DFT results

Within rigid-ion Morse (force field), Mg6ZnO7 (space group R-3m, no. 166) (-2.25% (10-10) biaxial strain, out-of-plane dimension fixed) is found to have an energy relative to the unstrained cell of 13.24 meV/atom and a mean in-plane stress, positive in tension of -10.56 GPa.
Within PBE+D3(BJ), W3NbS6Se2 (space group P3m1, no. 156) is found to have a volume of 18.2 Å³ per atom.
Within vdW-DF-cx, In2GaSb3 (space group Imm2) (remark: without LO-TO splitting) is found to have a top optical phonon of 209 cm⁻¹.
Na3Au (space group Fm-3m, no. 225) was studied in PET-OMat-S (machine-learned potential), where its energy of formation equals -0.19 eV per atom.
cubic aluminum phosphide was studied in GW (G0W0@PBE), where its calculated band gap equals 2.38 eV. Experiment gives it a band gap of 2.45 eV (300 K, indirect absorption edge).
MnFe (space group Pm-3m, no. 221) was studied in MACE-MPA-0 (machine-learned potential), where its volume equals 11.1 Å³ per atom.
Within PET-OMat-S (machine-learned potential), Hf2Ti2CN3 (space group R3m, no. 160) (-1% isotropic strain within the (0001) plane) is found to have an energy relative to the unstrained cell of 3.469 meV/atom and a mean in-plane stress, positive in tension of -5.109 GPa.
L12 Pt3Al (+0.8% isotropic strain within the (001) plane) was studied in GGA-PBEsol, where its density of states within about 0.2 eV of the Fermi level equals 0.680 states/eV per atom, its mean Fermi velocity equals 3.821 10⁵ m/s, its energy relative to the unstrained cell equals 1.922 meV/atom and its mean in-plane stress, positive in tension equals 2.600 GPa.